Computed values

crystal; symmetry; case; functional; result; lab value
YMg3; Fm-3m; at 3 GPa; DFT-PBEsol; "density of states within about 0.2 eV of the Fermi energy 0.441 states/eV per atom; mean Fermi speed 6.446 10⁵ m/s"; -
yttrium niobate (YNbO4); P-4m2; -; SevenNet-l3i5 (machine-learned potential); mean atomic volume 12 Å3/atom; YNbO4 (C2/c): volume 12.36 Å³/atom (diffraction)
hcp Ge; P63/mmc; -; PBE+rVV10L; minimum optical phonon frequency ω_min at the Γ point (imaginary modes negative) 19.34 cm⁻¹; -
rock-salt LaSe; Fm-3m; -; PET-OMAD-S (machine-learned potential); B0 86 GPa; bulk modulus 74 GPa
LiFeS2; C2/m; -; r²SCAN+rVV10; largest atomic spin magnetic moment 1.181 μB; -
CoFePt6; I4/mmm; -; MACE-MPA-0 (machine-learned potential); formation energy from the elements -0.1 eV atom⁻¹; -
In2AlP2Sb; P3m1; -; PBEsol+D3(BJ); density of states within about 0.2 eV of the Fermi energy 0.048 states/eV per atom; -
HfTi4N5; I4/m; -0.8% uniaxial strain along [100]; DFT-PBEsol; theoretical VBM–CBM gap 0.0 eV; -